| Crystal | Symmetry | Case | Method | Remark | Result | expt. |
|---|---|---|---|---|---|---|
| Si2N2O | Cmc21 | +2.4% biaxial strain in the (010) plane, other dimensions held | DFT (PBEsol) | without LO-TO splitting | highest Γ-point phonon frequency 1009 cm-1 | - |
| Au2NiIn | Pmmm | - | revTPSS | - | N(E) within ~0.2 eV of EF 0.573 states/eV per atom; mean magnitude of the group velocity on the Fermi surface 5.066 10⁵ m/s | - |
| 2H-CSi | P6₃mc | - | WC | - | mh* (harmonic average over directions) 0.727 m0 | CSi (phase not stated): hole mass 1 m_e |
| hexagonal Mn₂Ti | P6₃/mmc | - | LAK | doubtful: it includes the strain energy of another functional's geometry | formation energy 0.41 eV atom⁻¹ | formation enthalpy -86.75 kJ/mol, or -0.2997 eV/atom (298 K, drop calorimetry) |